DFT results

In2 O3 S3 V2 (C2), +1.6% (001) biaxial strain by DFT (PBE) => length of lattice vector a 11.00 angstrom, lattice parameter b 5.853 angstrom, lattice constant c 6.231 angstrom, mass density 4.548 g/cm³, mean distance to the closest neighbouring atom 2.156 angstrom, d<sub>min</sub>(O–first shell) 1.906 angstrom
α-HFeO<sub>2</sub>, opposite spins on successive (010) layers by r2SCAN+rVV10 => total magnetic moment per atom 0.00 Bohr magnetons per atom
Sb1 Sn1 (P6/mmm), under 6 GPa pressure by DFT (PBEsol) => D(E) averaged from about 0.2 eV below to about 0.2 eV above E<sub>F</sub> 0.472 states/eV per atom, Fermi-surface average of v<sub>F</sub> 14.26 10⁵ m/s
Pt1 Ru2 (C2/m), shear strain of +4.5% between the [001] and [010] directions by DFT (PBE) => D(E) averaged from about 0.2 eV below to about 0.2 eV above E<sub>F</sub> 0.946 states/eV per atom
Ge1 O5 Sr1 Ti1 (P2<sub>1</sub>/c), +1.2% (001) biaxial strain by DFT (PBEsol) => volume 12.9 Å3/atom [measured: unstrained Ge1 O5 Sr1 Ti1 (P21/c): volume = 12.75 Å³/atom (diffraction)]
ordered Sn<sub>0.25</sub>Si<sub>0.25</sub>Ge<sub>0.5</sub> (P3m1), +2% (0001) biaxial strain by DFT (PBE) => min. optical phonon freq. at Γ (imag. as negative) 51.26 cm-1
Fe1 Mn1 Ni2 (C2/m), uniaxial [100] strain of +2% by AM05 (remark: not the ground state) => total magnetic moment per atom 1.44 Bohr magnetons per atom
CuAu-ordered Al<sub>0.5</sub>In<sub>0.5</sub>As, +2.4% (001) biaxial strain, out-of-plane dimension fixed by DFT (PBEsol) => harmonic mean of the directional hole effective masses 0.075 m₀, ΔE vs. the undeformed cell 12.33 meV per atom, mean in-plane stress σ<sub>∥</sub> (positive = tensile) 3.095 GPa
Cd3Hg3Be5ZnS12 (P31m), -4.5% biaxial strain in the (0001) plane by GLLB-SC => calculated lowest direct bandgap 1.198 eV
Al2 Ga1 In3 Se6, nanosheet, biaxial in-plane strain ε = +0.75% by PBE0@PBE (remark: doubtful) => electron affinity (EA) 3.73 eV
ordered GaTe<sub>0.5</sub>Se<sub>0.5</sub> (P-6m2), P-6m2 site ordering, fraction of unlike pairs = 35% by PBE+D4 (remark: doubtful: it includes the strain energy of another functional's geometry) => E<sub>form</sub> -0.39 eV/atom
Mg1 S2 Sn1 (P4/nmm), under 6 GPa pressure by optB88-vdW => harmonic mean of the directional hole effective masses 0.669 m₀
CuAu-ordered GaP<sub>0.5</sub>As<sub>0.5</sub> (P-4m2) by DFT (PBE) => harmonic mean of the directional hole effective masses 0.110 m₀
Hf1 O8 Si2 Zr1 (I-4m2) by DFT (PBE) => conduction-band effective mass 1.88 m₀
Cu2NF (P-4m2), +2.4% uniaxial strain along [110] by DFT (PBE) => mean transverse strain ε<sub>trans</sub> -1.032 %
thenardite-type Ag<sub>2</sub>SO<sub>4</sub> by PBE+D3 => conduction-band effective mass 0.46 m₀